Calculated properties

SrMgSn in No. 62 | GGA-PBEsol | volume per atom: 28.7 Å³ per atom [measured: volume 29.35 Å³/atom (diffraction)]
red lead in No. 55 | SevenNet-0 (machine-learned potential) | volume per atom: 18.0 Å³ per atom [measured: Pb3O4 (P42/mbc): volume 18.20 Å³/atom (293 K, diffraction)]
ordered Sn$_{0.25}$Si$_{0.5}$Ge$_{0.25}$Se$_2$ in No. 5 | MACE-MPA-0 (machine-learned potential) | volume per atom: 29.3 Å³ per atom
Ba$_3$Mg$_2$As$_4$ in No. 12 | r²SCAN | volume per atom: 29.7 Å³ per atom
Ta$_3$HfO$_8$ in No. 47 | GGA-PBEsol | volume per atom: 11.9 Å³ per atom
ordered Zr$_{0.5}$Ti$_{0.5}$Se$_{0.25}$S$_{1.75}$ in No. 8 | rev-vdW-DF2 | volume per atom: 21.1 Å³ per atom
FeCo$_2$Ni$_2$ in No. 107 | PET-OMat-S (machine-learned potential) | volume per atom: 11.0 Å³ per atom
PtI$_2$Br in No. 15 | PET-OMat-S+D3(BJ) (machine-learned potential) | volume per atom: 30.7 Å³ per atom
NbMo$_5$CN$_5$ in No. 6 | GGA-PBEsol | volume per atom: 10.1 Å³ per atom
TaCaNO2 in I4/mcm, no. 140 | GGA-PBEsol | volume per atom: 12.0 Å³ per atom
Ca3PdIn3Sn2 in P-62m | GGA-PBEsol | volume per atom: 24.6 Å³ per atom
InBiSe$_2$ in No. 160 | PET-OMat-S (machine-learned potential) | volume per atom: 30.3 Å³ per atom